Computed values

Ni4Ga3Al (R3) / DFT-PBE / V/N 12.6 Å3/atom
Zn3PCl3 (Pm) / r2SCAN+rVV10 / ρ$_{calc}$ 3.37 g/cm³ / energy relative to competing phases 3 meV/atom / energy of cohesion 2.79 eV atom⁻¹
double perovskite PtNiLa$_2$O$_6$ / r2SCAN+rVV10 / max. atomic moment 1.57 μ_B / J$_s$ 0.00 T / FM stabilisation energy against the most favourable competing order -7 meV per magnetic atom
triclinic TaI$_5$ (P-1) / r2SCAN+rVV10 / net spin moment 0.00 μB/atom
orthorhombic UMnO$_4$ (Imma) / DFT-PBE / V/N 13.0 Å3/atom [experiment: volume 13.06 Å³/atom (diffraction)]
monoclinic Ga$_2$S$_3$ (P2$_1$/c) / r2SCAN+D4 / V/N 22.8 Å3/atom [experiment: Ga2S3 (Cc): volume 21.34 Å³/atom (294 K, diffraction)]
tetragonal Ga$_2$Fe$_2$La (I4/mmm) / DFT-PBE / ρ$_{calc}$ 7.13 g/cm³ / energy relative to competing phases 179 meV/atom / energy of cohesion 4.10 eV atom⁻¹ / N(E$_F$) 0.64 per eV per atom
rhombohedral Be$_4$Ni$_5$P (R-3m) / DFT-r2SCAN / calculated energy band gap 0.00 eV